Simulation summary

BN in F-43m, -2.4% uniaxial strain along [110]; PET-OMat-S (machine-learned potential); mean lattice thermal conductivity at 300 K 833.2 W/(m K); mean lattice thermal conductivity at 300 K with a single isotope of each element 1715 W/(m K); vs measured: unstrained BN (cubic, F-43m): thermal conductivity 740 W/(m K) (296 K)
rhombohedral LaAlO3 in R-3c; PET-OMAD-S (machine-learned potential); mean lattice thermal conductivity at 300 K 5.975 W/(m K); lattice thermal conductivity across the c axis at 300 K 5.709 W/(m K); lattice thermal conductivity along the c axis at 300 K 6.508 W/(m K); mean lattice thermal conductivity at 300 K with a single isotope of each element 5.980 W/(m K); vs measured: thermal conductivity 0.32 W/(cm K) (single crystal, substrate at superconducting YBCO bolometer operating temperature), thermal conductivity 9 W/(m K) (295 K), thermal conductivity 11.5 W/(m K) (295 K, dc heated bar)
LiBGeO₄ in I4̄; PET-OMat-S+D3(BJ) (machine-learned potential); mean lattice thermal conductivity at 300 K 20.21 W/(m K); lattice thermal conductivity across the c axis at 300 K 19.84 W/(m K); lattice thermal conductivity along the c axis at 300 K 20.96 W/(m K); mean lattice thermal conductivity at 300 K with a single isotope of each element 21.08 W/(m K)
ordered Ga₀.₅Sc₀.₅N in P3m1; PET-MAD-S 1.6 (machine-learned potential); mean lattice thermal conductivity at 300 K 48.99 W/(m K); lattice thermal conductivity across the c axis at 300 K 52.83 W/(m K); lattice thermal conductivity along the c axis at 300 K 41.30 W/(m K); mean lattice thermal conductivity at 300 K with a single isotope of each element 50.37 W/(m K)
B₄SbP₃ in P4̄3m; PET-MAD-S 1.6 (machine-learned potential); mean lattice thermal conductivity at 300 K 159.0 W/(m K); mean lattice thermal conductivity at 300 K with a single isotope of each element 187.1 W/(m K)
layered LiCoO2 in R-3m, at 3 GPa; PET-MAD-S 1.6 (machine-learned potential); mean lattice thermal conductivity at 300 K 29.55 W/(m K); lattice thermal conductivity across the c axis at 300 K 39.80 W/(m K); lattice thermal conductivity along the c axis at 300 K 9.053 W/(m K); mean lattice thermal conductivity at 300 K with a single isotope of each element 30.12 W/(m K); vs measured: LiCoO2 (R-3m) at ambient pressure: thermal conductivity 4 W/(m K) (polycrystal, 280 K, steady-state)
Li₂O (lithium oxide) in Fm3̄m, [001]–[110] shear strain: +1.5%; PBEsol (remark: doubtful); mean lattice thermal conductivity at 300 K 19.19 W/(m K); mean lattice thermal conductivity at 300 K with a single isotope of each element 19.75 W/(m K)
SrZn₂P₂ (strontium zinc phosphide) in P3̄m1; PET-OMAD-S (machine-learned potential); mean lattice thermal conductivity at 300 K 8.015 W/(m K); lattice thermal conductivity across the c axis at 300 K 8.927 W/(m K); lattice thermal conductivity along the c axis at 300 K 6.192 W/(m K); mean lattice thermal conductivity at 300 K with a single isotope of each element 8.431 W/(m K)
zincblende GaAs in F4̄3m, [110]–[001] shear strain: +0.75%; PET-MAD-S 1.6 (machine-learned potential); mean lattice thermal conductivity at 300 K 37.67 W/(m K); mean lattice thermal conductivity at 300 K with a single isotope of each element 38.55 W/(m K); vs measured: unstrained GaAs (F-43m): thermal conductivity 0.46 W/(cm K) (high resistivity)
SnSi₂ (tin silicide) in I4̄m2; PET-MAD-S 1.6 (machine-learned potential); mean lattice thermal conductivity at 300 K 43.43 W/(m K); lattice thermal conductivity across the c axis at 300 K 47.98 W/(m K); lattice thermal conductivity along the c axis at 300 K 34.33 W/(m K); mean lattice thermal conductivity at 300 K with a single isotope of each element 48.08 W/(m K)
CaMg₂Sb₂ (calcium magnesium antimonide) in P3̄m1, P = 3 GPa; PET-OMAD-S (machine-learned potential); mean lattice thermal conductivity at 300 K 6.740 W/(m K); lattice thermal conductivity across the c axis at 300 K 6.546 W/(m K); lattice thermal conductivity along the c axis at 300 K 7.129 W/(m K); mean lattice thermal conductivity at 300 K with a single isotope of each element 6.829 W/(m K); vs measured: CaMg2Sb2 (P-3m1) at ambient pressure: thermal conductivity 4.55 W/(m K) (polycrystal, 295 K, laser flash)
ordered In₀.₂₅Al₀.₇₅Sb in P4̄3m; PET-OMat-S (machine-learned potential); mean lattice thermal conductivity at 300 K 16.12 W/(m K); mean lattice thermal conductivity at 300 K with a single isotope of each element 16.28 W/(m K)
zincblende AlN; PBEsol; mean lattice thermal conductivity at 300 K 285.2 W/(m K); mean lattice thermal conductivity at 300 K with a single isotope of each element 285.7 W/(m K); vs measured: AlN (P63mc): thermal conductivity 250 W/(m K) (ceramic)
zinc-blende CdSe in F-43m; PBEsol; mean lattice thermal conductivity at 300 K 8.562 W/(m K); mean lattice thermal conductivity at 300 K with a single isotope of each element 8.859 W/(m K); vs measured: CdSe (hexagonal, P63mc): thermal conductivity 0.09 W/(cm K)
YNiSb (yttrium nickel antimonide) in F4̄3m, P = 1 GPa; PET-MAD-S 1.6 (machine-learned potential); mean lattice thermal conductivity at 300 K 7.453 W/(m K); mean lattice thermal conductivity at 300 K with a single isotope of each element 7.627 W/(m K); vs measured: YNiSb (F-43m) at ambient pressure: thermal conductivity 2.3 W/(m K) (300 K, lattice part)
Al2BP3 in P3m1; PET-OMat-S (machine-learned potential); mean lattice thermal conductivity at 300 K 28.94 W/(m K); lattice thermal conductivity across the c axis at 300 K 27.82 W/(m K); lattice thermal conductivity along the c axis at 300 K 31.16 W/(m K); mean lattice thermal conductivity at 300 K with a single isotope of each element 29.04 W/(m K)
rocksalt NaCl, P = 6 GPa; PBEsol (remark: doubtful); mean lattice thermal conductivity at 300 K 14.23 W/(m K); mean lattice thermal conductivity at 300 K with a single isotope of each element 14.57 W/(m K); vs measured: NaCl (Fm-3m) at ambient pressure: thermal conductivity 6.49 W/(m K) (289 K)
fluorite CaF₂; PET-OMat-S (machine-learned potential); mean lattice thermal conductivity at 300 K 6.832 W/(m K); mean lattice thermal conductivity at 300 K with a single isotope of each element 6.857 W/(m K); vs measured: thermal conductivity 9.7 W/(m K) (Kodak Irtran 3)
B3 AlP; PET-OMat-S (machine-learned potential); mean lattice thermal conductivity at 300 K 92.08 W/(m K); mean lattice thermal conductivity at 300 K with a single isotope of each element 92.08 W/(m K); vs measured: thermal conductivity 90 W/(m K) (zincblende, 298 K)
ordered Zn₀.₅Cd₀.₅Te in P4̄m2; PET-OMAD-S+D3(BJ) (machine-learned potential) (remark: doubtful); mean lattice thermal conductivity at 300 K 6.088 W/(m K); lattice thermal conductivity across the c axis at 300 K 6.285 W/(m K); lattice thermal conductivity along the c axis at 300 K 5.695 W/(m K); mean lattice thermal conductivity at 300 K with a single isotope of each element 6.222 W/(m K); vs measured: Zn0.5Cd0.5Te (alloy, F-43m): thermal conductivity 2.473 W/(m K) (295 K, photopyroelectric diffusivity and effusivity)
BeZn₂S₂Se in P3m1, (0001) in-plane biaxial strain of -1.5%; PET-OMat-S (machine-learned potential); mean lattice thermal conductivity at 300 K 10.03 W/(m K); lattice thermal conductivity across the c axis at 300 K 11.15 W/(m K); lattice thermal conductivity along the c axis at 300 K 7.796 W/(m K); mean lattice thermal conductivity at 300 K with a single isotope of each element 10.45 W/(m K)
ordered Sr₀.₂₅Ca₀.₇₅O in Pm3̄m; PBEsol; mean lattice thermal conductivity at 300 K 9.869 W/(m K); mean lattice thermal conductivity at 300 K with a single isotope of each element 9.941 W/(m K)
wurtzite ZnS in P6₃mc, (0001) in-plane biaxial strain of -0.75%; PET-OMAD-S (machine-learned potential); mean lattice thermal conductivity at 300 K 41.76 W/(m K); lattice thermal conductivity across the c axis at 300 K 41.62 W/(m K); lattice thermal conductivity along the c axis at 300 K 42.05 W/(m K); mean lattice thermal conductivity at 300 K with a single isotope of each element 47.65 W/(m K); vs measured: unstrained ZnS (cubic, F-43m): thermal conductivity 0.27 W/(cm K) (300 K); unstrained ZnS (phase not stated): thermal conductivity 27 W/(m K) (grade ZnS(m)); unstrained ZnS (wurtzite, P63mc): thermal conductivity 27 W/(m K) (in the basal plane)
ordered CuIn₀.₅Al₀.₅O₂ in R3̄m; PET-OMat-S+D3(BJ) (machine-learned potential) (remark: doubtful); mean lattice thermal conductivity at 300 K 11.12 W/(m K); lattice thermal conductivity across the c axis at 300 K 10.50 W/(m K); lattice thermal conductivity along the c axis at 300 K 12.35 W/(m K); mean lattice thermal conductivity at 300 K with a single isotope of each element 11.22 W/(m K)